First-principles data

evGW0@r2SCAN gives CdInPSe [R3m] a calculated direct gap Eg,dir of 1.356 eV. PET-OMat-S (machine-learned potential) gives trigonal HfN3NbZr [P3m1, trigonal] (-2.25% biaxial strain in the (0001) plane) a cell volume per atom of 11.4 A^3/atom. r2SCAN-L gives ScAl2Si2 [P-3m1] a DOS within ~0.2 eV of EF of 0.368 states/eV per atom. SG4 gives triclinic Br2PtSe6 [P-1, triclinic] an electron effective mass m* of 0.91 m_0. r2SCAN+D3(BJ)-ATM gives rhombohedral AgBr6LiSn2 [R3, rhombohedral] a cell volume per atom of 30.5 A^3/atom. PBEsol gives orthorhombic Na2NbO6Ta [Imm2, orthorhombic] an electron effective mass m* of 0.44 m_0. r2SCAN gives rhombohedral AgCuF6 [R-3, rhombohedral] (+1.2% biaxial strain in the (11-20) plane) a min. optical phonon freq. at Γ (imag. as negative) of 123.9 cm-1. PBEsol predicts that orthorhombic Ba2CuGe6Ni [Amm2, orthorhombic] (at 8 GPa) (remark: without LO-TO splitting) has an ω_max(Γ) of 258 cm-1. LDA predicts that Sn4SiGe5 [Imm2] has a cell volume per atom of 26.6 A^3/atom. r2SCAN predicts that In3Ga2Tl2P7 [R3m] has a density ρ of 5.340 g/cm³, a ⟨dNN⟩ of 2.487 Å, a cell length a of 4.109 Å, a cell parameter along the c axis of 70.78 Å and a ⟨dNN⟩ (Tl site, 4-fold coordination) of 2.573 Å. PET-OMat-S (machine-learned potential) gives orthorhombic As4Ga5N [Imm2, orthorhombic] a cell volume per atom of 20.9 A^3/atom. HSE06 predicts that BePb3S4 [C2/m] has an electron effective mass m* of 0.26 m_0. HSE06 gives CsRbSe2 [Pmc21] (on the lattice of CsRbTe2) a calculated energy gap of 2.24 eV. PBEsol predicts that orthorhombic strontium molybdate (SrMoO4) [Cmcm, orthorhombic] has a cell volume per atom of 16.3 A^3/atom. In experiments on SrMoO4 (I41/a), the volume is 14.55 Å³/atom (diffraction). LDA gives cubic AlGaN2Sc6 [Fm-3m, cubic] a formation enthalpy of -1.33 eV atom⁻¹. AK13 gives MgPbSn2Te4 [P2/m] (+4.5% biaxial strain in the (001) plane, other dimensions held) a calculated direct gap Eg,dir of 1.109 eV. r2SCAN gives trigonal S3TaTeW [P3m1, trigonal] (+2% uniaxial strain along [1-100]) a DOS within ~0.2 eV of EF of 0.428 states/eV per atom. HSE06 gives tetragonal AsBSi2 [I-42d, tetragonal] (at 3 GPa) a calculated direct gap Eg,dir of 0.571 eV. r2SCAN predicts that orthorhombic Ag4CaP2 [Cmmm, orthorhombic] (at 2.5 GPa) has a cell volume per atom of 17.9 A^3/atom. LDA predicts that tetragonal Al2BP3 [I-4m2, tetragonal] (+2.25% shear strain between [001] and [110]) has an E(ε) − E(0) of 1.897 meV/atom and a σ_shear of 1.586 GPa. HSE06 gives orthorhombic Ag2CuSn [Pmmm, orthorhombic] (remark: doubtful: it relaxed to a cell whose proportions differ from the given one's by over 8%) a cell volume per atom of 17.8 A^3/atom. PBEsol predicts that tetragonal mercuric telluride (HgTe) [P4_2/mnm, tetragonal] has a density ρ of 7.440 g/cm³, a ⟨dNN⟩ of 2.793 Å, a cell length a of 7.978 Å, a cell parameter along the c axis of 4.603 Å and a mean interatomic distance between mercury and its 4 nearest neighbouring atoms of 2.832 Å. In the lab, HgTe (F-43m) shows a density of 8.079 g/cm³ (single crystal, 290 K). LDA gives gamma-iron disilicide a calculated energy gap of 0.00 eV. When FeSi2 (β, Cmce) is measured, the band gap is 0.87 eV (pseudo-direct, approximate). PBEsol gives Cd3InGa2P3Se3 [Cm] a formation enthalpy of -0.40 eV atom⁻¹.